First-principles data

1. La2Ir3Ga (space group R-3m): SCAN+rVV10 (remark: doubtful: it includes the strain energy of another functional's geometry) formation energy -0.8 eV per atom
2. rhombohedral Al<sub>3</sub>B<sub>4</sub>N<sub>7</sub> (space group R3m, #160): optB88-vdW (remark: doubtful: it includes the strain energy of another functional's geometry) formation energy -1.1 eV per atom
3. monoclinic BaZrSiO<sub>5</sub> (space group C2/c, #15): vdW-DF formation energy -3.3 eV per atom
4. rock-salt CsF (space group Fm-3m), +0.75% biaxial strain in the (001) plane: vdW-DF2 volume 28 Å³ per atom; vs measured: unstrained CsF (Fm-3m): volume = 27.11 Å³/atom (diffraction)
5. rhombohedral YScCS (space group R3m, #160): PET-OMat-S (machine-learned potential) bulk modulus 110 GPa
6. trigonal InGa<sub>5</sub>P<sub>5</sub>Sb (space group P3m1, #156): PET-OMat-S (machine-learned potential) shear modulus (Hill average) 36.09 GPa, Young's modulus (Hill average) 91.18 GPa, elastic constant C11 110.4 GPa, elastic constant C12 41.54 GPa, elastic constant C13 34.11 GPa, elastic constant C33 139.0 GPa
7. tetragonal ZrNb (space group P4/nmm, #129): rev-vdW-DF2 density of states within about 0.2 eV of the Fermi level 1.452 states/eV per atom, mean Fermi velocity 3.869 10⁵ m/s
8. monoclinic SnSi<sub>5</sub> (space group C2/m, #12): LDA theoretical smallest direct gap 0.309 eV
9. NbCu2 (space group Immm): PET-OMat-S (machine-learned potential) (remark: doubtful: it relaxed to a cell whose proportions differ from the given one's by over 8%) volume 14 Å³ per atom
10. trigonal ScInAlN<sub>3</sub> (space group P3m1, #156): LAK electron effective mass 0.61 electron masses
11. rhombohedral sulphur, at a pressure of 0.5 GPa: SevenNet-l3i5+D3(BJ) (machine-learned potential) (remark: doubtful: it relaxed to a cell whose proportions differ from the given one's by over 8%; without LO-TO splitting) highest zone-center phonon 487 cm⁻¹; vs measured: S (R-3) at ambient pressure: highest zone-centre phonon = 471 cm⁻¹ (183 K, Raman)
12. Bi4SOSe2Cl4 (space group Cm), +1.5% uniaxial strain along [001]: PET-OMat-S+D3(BJ) (machine-learned potential) (remark: doubtful: it relaxed to a cell whose proportions differ from the given one's by over 8%; without LO-TO splitting) highest zone-center phonon 423 cm⁻¹
13. monoclinic GaBNSb (space group Cm, #8): r2SCAN+D4 density of states within about 0.4 eV of the Fermi level 0.119 states/eV per atom
14. MgCu2Sn (space group P4/mmm): PET-OMAD-S (machine-learned potential) (remark: without LO-TO splitting) highest zone-center phonon 273 cm⁻¹
15. cubic Li<sub>3</sub>Ga (space group Fm-3m, #225): r2SCAN formation energy -0.2 eV per atom
16. orthorhombic Ta<sub>2</sub>Pb (space group Cmcm, #63): LDA (VWN) density of states within about 0.2 eV of the Fermi level 0.547 states/eV per atom